First-principles data

compound; symmetry; case; theory; remark; result; lab value
tetragonal diplatinum silicide; -; -; SCAN; doubtful: it includes the strain energy of another functional's geometry; formation energy -0.90 eV atom⁻¹; formation enthalpy = -190 kJ/mol, or -0.64 eV/atom (298.15 K, calorimetry)
Ti-Pd-Cu compound Ti₄PdCu; Cmmm; -; MACE-MPA-0 (machine-learned potential); -; "modulus of rigidity (Hill average) 53.34 GPa; E_Hill 142.7 GPa; Γ-point frequency of the computational cell's topmost phonon branch 309.8 1/cm; VRH Poisson's ratio 0.338; polycrystalline longitudinal sound velocity 5.837 km/s; shear sound speed (polycrystalline) 2.889 km/s"; -
Co-Pt-Cu compound CoPtCu; C2/m; -; PBEsol+DMFT; -; "largest long-lived d-shell local moment in the paramagnetic state 1.440 Bohr magnetons; max. d-shell μ_inst 1.809 Bohr magnetons; QP mass enhancement 3.038"; -
Mg-Ru-Ag compound Mg₂RuAg; P4/mmm; -; PBEsol; -; V/N 15.9 Å³/atom; -
Sn₂Cd₂SeSTe₂; Pm; -; HSE06; doubtful: it includes the strain energy of another functional's geometry; formation energy -0.39 eV atom⁻¹; -
Cr4Ga; I4/m; -; r2SCAN+rVV10; doubtful: it includes the strain energy of another functional's geometry; formation energy 0.17 eV atom⁻¹; -
Ta2NiIrP2; Pmn21; 2 + 2 superlattice; HSE06; doubtful: it includes the strain energy of another functional's geometry; formation energy -0.83 eV atom⁻¹; -
Sr-Au-Pb compound SrAuPb₂; Cmcm; -; r²SCAN; -; "mass per unit volume 9.467 g/cm3; average nearest-neighbor distance 3.017 Å; lattice parameter a 4.832 Å; b 20.86 Å; cell parameter along the c axis 4.867 Å; mean nearest-neighbour (NN) distance of lead for a coordination number of 3 2.903 Å"; -